At the SevenNet-0 (machine-learned potential) level, ZrIrP2 (P4/nmm) (remark: without LO-TO splitting) shows a highest optical phonon frequency at Γ of 361 cm^-1. As measured, W (Im-3m) has a volume of 15.85 Å³/atom (298 K, diffraction). According to EAM (force field), W has a mean atomic volume of 15.8 Å³/atom. As measured, unstrained PtBaP (P213) has a band gap of 0 eV (a metal, no gap). At the vdW-DF-C09 level, PtBaP (P213) (-3% [111] uniaxial strain) shows a computed E_gap of 0.00 eV. According to SevenNet-l3i5 (machine-learned potential), MgCdIn4O8 (F-43m) has a formation enthalpy of -1.66 eV/atom. At the DFT (PBEsol) level, TiZrHfN3 (P3m1) ((0001) in-plane biaxial strain of +3%) shows a unit cell dimension a of 3.230 Å, a lattice constant c of 7.460 Å, a crystal density of 8.858 g/cm³, a mean nearest-neighbor separation of 2.219 Å, a shortest Zr nearest-neighbour distance of 2.257 Å and a maximum first-shell bond length around zirconium of 2.314 Å. At the DFT (PBEsol) level, AlGaNP (P3m1) (+1% [0001] uniaxial strain) shows a mean atomic volume of 15.1 Å³/atom. At the WC level, W3Mo2 (Fmmm) (-2% biaxial strain in the (001) plane) shows a D(E) averaged from about 0.2 eV below to about 0.2 eV above E_F of 0.536 states/eV per atom. At the TPSS level, MnTiPb2O6 (P4/mmm) (remark: doubtful: it includes the strain energy of another functional's geometry) shows a formation enthalpy of -1.91 eV/atom.